| Crystal | Symmetry | Case | Functional | Remark | Result | observed |
|---|---|---|---|---|---|---|
| Na5AuO2S | P4/mmm | -2.4% biaxial strain in the (001) plane, other dimensions held | PBE | - | mean distance to the nearest neighbour 2.259 Å; shortest distance from S to its first shell of neighbours 2.991 Å; longest distance from S to its first shell of neighbours 3.169 Å | - |
| high quartz (SiO2) | - | -1.2% isotropic strain within the (0001) plane | PBE0@PBE | - | calculated smallest direct gap 8.290 eV | unstrained SiO2 (P42/mnm): optical gap = 8.75 eV (single crystal, 290 K, optical absorption threshold) |
| Bi2OSe2 | - | sheet, on the lattice of Bi2OS2 | PBE | - | ionization energy 5.3 eV | - |
| WReO6 | - | sheet, +1.2% biaxial strain in its plane | PBE | - | mean distance to the nearest neighbour 1.817 Å; height between the outermost atoms 6.294 Å; shortest distance from W to its first shell of neighbours 1.692 Å; longest distance from W to its first shell of neighbours 1.988 Å | - |
| Cs | Im-3m | - | PBE | - | volume 117 Å³ per atom | volume = 111.66 Å³/atom (78 K, diffraction) |
| cubic Laves phase CaRh2 | - | - | PBE | - | calculated band gap 0.0 eV | band gap = 0 eV (a metal, no gap) |
| CaZrNi6B | P4mm | - | PBE | doubtful: it includes the strain energy of another functional's geometry | formation energy -0.3 eV per atom | - |
| CoAgCuAl | I-4m2 | +2% isotropic strain within the (001) plane | EAM (force field) | - | energy relative to the unstrained cell 3.755 meV/atom; mean in-plane stress, positive in tension 1.994 GPa | - |
| SiGe | P1 | under 2.5 GPa pressure | PBE | - | lowest optical phonon at the zone centre (negative if imaginary) 81.24 cm⁻¹ | - |
| MoRu | P-6m2 | -2.4% isotropic strain within the (0001) plane | PBE | - | volume 14 Å³ per atom | - |
| Hf3ZrO8 | I-42m | - | r2SCAN | - | volume 11 Å³ per atom | - |
| TlSe-type TlInS2 | - | applied [001]–[100] shear of +3% | HSE06@PBE | - | calculated smallest direct gap 1.431 eV | unstrained TlInS2 (layered, C2/c): smallest direct gap = 2.58 eV (10 K, absorption and reflection spectroscopy) |
| cubic perovskite YAlO3 | - | - | RPBE | - | volume 10 Å³ per atom | YAlO3 (P63/mmc): volume = 12.34 Å³/atom (diffraction) |
| Hf4WC5 | R-3m | under uniaxial strain of +1.6% in the [0001] direction | PET-MAD-S 1.6 (machine-learned potential) | - | energy relative to the unstrained cell 3.376 meV/atom; uniaxial stress, positive in tension 5.725 GPa | - |
| Cs2HgF4 | I4/mmm | -3% isotropic strain within the (001) plane | LDA | - | volume 20 Å³ per atom | - |
| Mn2AlO4 | Imma | - | HSEsol | - | magnetic moment 0.1 μB per atom | - |
| Hf3Ti3C4 | P3m1 | under 12 GPa pressure | r2SCAN | - | change in volume -6.848 % | - |
| Rb4CrS4 | P-43m | - | PET-OMat-S (machine-learned potential) | - | lowest optical phonon at the zone centre (negative if imaginary) 27.72 cm⁻¹ | - |
| monoclinic ZrO2 | - | ε_biax = -4.5% in the (001) plane, all other strains zero | PBEsol | - | energy relative to the unstrained cell 82.51 meV/atom; mean in-plane stress, positive in tension -26.83 GPa | - |
| Mg3ZnO4 | P4/mmm | under uniaxial strain of -2.4% in the [001] direction | PBE | - | lowest optical phonon at the zone centre (negative if imaginary) 144.0 cm⁻¹; mean electronic relative permittivity 3.648 | - |
| NaH | Fm-3m | +0.5% isotropic strain within the (001) plane | PBEsol | - | lowest optical phonon at the zone centre (negative if imaginary) 502.3 cm⁻¹; mean electronic relative permittivity 3.259; long-wavelength refractive index (mean over directions) 1.805; birefringence (extraordinary less ordinary index) -0.004 | unstrained NaH (Fm-3m): refractive index = 1.47 (at 589 nm, 298 K) |
| Mn6TeSe5 | R32 | - | PBE | - | volume 20 Å³ per atom | - |
| Zn2SnGeN4 | Pc | -0.5% isotropic strain within the (010) plane | PET-OMat-S (machine-learned potential) | - | volume 13 Å³ per atom | - |
| CsSbP2O8 | P-3 | +1.6% uniaxial deformation along [0001], cell otherwise fixed | HSE06@PBE | - | calculated smallest direct gap 5.198 eV | - |
| MgHgS2 | P4/mmm | - | revPBE+D3(BJ) | - | formation energy -0.9 eV per atom | - |
| Ni2GeSi | Pmc21 | -1.2% isotropic strain within the (001) plane | PBEsol | - | lattice constant a 3.383 Å; lattice constant b 5.558 Å; lattice constant c 5.254 Å; density 7.331 g/cm³; mean distance to the nearest neighbour 2.290 Å; shortest distance from Ge to its first shell of neighbours 2.314 Å | - |
| HfTe2 | P-3m1 | - | PBE+D3(BJ) | - | density of states within about 0.2 eV of the Fermi level 0.297 states/eV per atom; mean Fermi velocity 5.122 10⁵ m/s | - |
| hexagonal close-packed Y | - | +2.4% isotropic strain within the (0001) plane | PBE | without LO-TO splitting | highest zone-center phonon 157 cm⁻¹ | - |
| RbCoTiF7 | Cmcm | - | PBE+U | - | largest spin moment on one atom 2.790 μB | - |
| Rb4GeS4 | P-43m | - | PBEsol | - | lattice constant a 6.563 Å; density 3.188 g/cm³; mean distance to the nearest neighbour 2.692 Å; shortest distance from Ge to its first shell of neighbours 2.246 Å; longest distance from Ge to its first shell of neighbours 2.246 Å | - |
| ZrTiO4 | P21/m | +0.75% biaxial strain in the (100) plane | PBEsol | - | calculated band gap 2.8 eV | unstrained ZrTiO4 (alloy, Pbcn): band gap = 3.65 eV (diffuse reflectance at room temperature) |
| Cu2InAlTe4 | I-4 | under uniaxial strain of +1.2% in the [110] direction | PBEsol | - | mean transverse strain -0.373 % | - |